According to r2SCAN, Rb2AuI in R-3m, No. 166 has a static k value of 5.4.
At the HSE06+D3 level, Cu2SnBr6 in R-3, No. 148 (8 GPa) shows a crystal density of 6.219 g/cc, a mean nearest-neighbour distance of 2.537 Å, a shortest center-to-vertex distance in the Sn coordination polyhedron of 2.574 Å, a longest Sn–X distance (X = first-shell neighbor) of 2.574 Å and a volume change of -24.82 %.
At the r2SCAN level, Nb5Pb in Cmmm, No. 65 shows a bulk modulus of 164 GPa.
At the r2SCAN+D3(BJ) level, SnPtS2TeSe in C2/m, No. 12 shows an a of 11.86 Å, a unit-cell parameter b of 7.553 Å, a lattice parameter c of 8.524 Å, a crystal density of 6.704 g/cc, a mean nearest-neighbour distance of 2.500 Å and a lattice parameter β (conventional cell) of 130.7 °.
According to PBEsol, Pd3Si2 in R-3m, No. 166 ((0001) biaxial strain, ε_∥ = +2.4%, ε_⊥ = 0) has a density of states N(E) averaged over approximately E_F ± 0.2 eV of 0.496 states/eV per atom, an elastic strain energy of 16.35 meV atom⁻¹ and a mean biaxial stress (tension positive) of 7.228 GPa.
At the WC level, LiRhTe2 in R-3m, No. 166 (remark: doubtful: it includes the strain energy of another functional's geometry) shows a formation enthalpy of -0.54 eV per atom.
According to LDA, Ta3Co3Rh2 in Amm2 (remark: doubtful: it includes the strain energy of another functional's geometry) has a ΔH_mix relative to Ta3Rh5 (Cmmm) and Ta3Co5 (Cmmm) of 28.68 meV atom⁻¹.
At the PBEsol level, MgLa2 in P4/mmm, No. 123 shows a formation enthalpy of -0.05 eV per atom.
At the HSE06 level, NiSi2 in Fm-3m (+1.5% biaxial strain in the (110) plane) shows a calculated band gap E_g of 0.00 eV.
According to r2SCAN+SOC, Ag2SnGeBr6 in R3, No. 146 (-3% uniaxial strain parallel to [0001]) has an average volume per atom of 32.0 A^3/atom.
According to r2SCAN, ScSi2NbO8 in I-4m2, No. 119 has a lowest zone-centre optic mode frequency (negative when imaginary) of 137.7 1/cm, a κ_l,avg (300 K) of 15.91 W m⁻¹ K⁻¹, a lattice thermal conductivity perpendicular to the c axis at 300 K of 15.14 W m⁻¹ K⁻¹, a c-axis lattice thermal conductivity at 300 K of 17.45 W m⁻¹ K⁻¹ and an average κ_L at 300 K (isotopically pure) of 15.95 W m⁻¹ K⁻¹.
According to r2SCAN, WO3 in P-421m, No. 113 ((100) biaxial strain, ε = -1.5%) has a mean biaxial stress (tension positive) of -0.678 GPa.
According to PBEsol, LaYRu2Si2 in P4mm, No. 99 has a lowest zone-centre optic mode frequency (negative when imaginary) of 110.9 1/cm, a 300 K lattice-scattering resistivity in the basal plane of 79.26 μΩ·cm, a phonon resistivity ρ_ph parallel to c at T = 300 K of 46.01 μΩ·cm, an electron-phonon coupling constant λ of 0.429 and an electronic mean free path at T = 300 K of 2.910 nm.
According to PET-OMat-S (machine-learned potential), NbNi3 in Pmmn (+1.6% biaxial strain in the (010) plane) (remark: without LO-TO splitting) has a highest-frequency Γ mode without LO–TO splitting of 255 1/cm.
According to HSE06, MgMoRh2 in Cmmm has a calculated band gap E_g of 0.00 eV.
According to HSE06, MgRh2NiC in P4/mmm, No. 123 ((110) biaxial strain, ε = -2.4%) (remark: without LO-TO splitting) has a highest-frequency Γ mode without LO–TO splitting of 590 1/cm.
At the HSE06 level, MnFeB2 in Imm2, No. 44 (remark: doubtful: a missing or small moment may come from starting with too little spin, or none; without LO-TO splitting) shows a highest-frequency Γ mode without LO–TO splitting of 877 1/cm.
According to HSE12s, Pt7Sn in Fm-3m, No. 225 has a lowest zone-centre optic mode frequency (negative when imaginary) of 67.33 1/cm.
At the PET-OMat-S (machine-learned potential) level, FeIn3 in P42/mnm, No. 136 (remark: without LO-TO splitting) shows a highest-frequency Γ mode without LO–TO splitting of 251 1/cm.
At the PBEsol level, Nb4W in I4/m, No. 87 ((001) biaxial strain, ε_∥ = +1.5%, ε_⊥ = 0) shows a density of states N(E) averaged over approximately E_F ± 0.2 eV of 1.178 states/eV per atom, an elastic strain energy of 10.61 meV atom⁻¹ and a mean biaxial stress (tension positive) of 6.310 GPa.
At the PBEsol level, Mg2CdBN3 in P63/mmc, No. 194 shows a single-crystal elastic constant C44 of 17.48 GPa, a VRH Poisson's ratio of 0.385, a polycrystalline P-wave velocity of 6.120 km s⁻¹, a v_t (polycrystal) of 2.650 km s⁻¹ and a Debye temperature Θ_D from the average sound velocity of 372.9 K.
At the PBEsol level, CaAuP in Cmcm, No. 63 shows an average volume per atom of 20.2 A^3/atom. As measured, CaAuP (P63/mmc) has a volume of 20.47 Å³/atom (diffraction).
At the PBEsol level, MgSc2O4 in R3m, No. 160 shows a mean long-wavelength refractive index of 2.019 and a n_e − n_o of -0.087.
At the LDA level, TaNb3S8 in C2/m, No. 12 shows a density of states N(E) averaged over approximately E_F ± 0.4 eV of 0.480 states/eV per atom.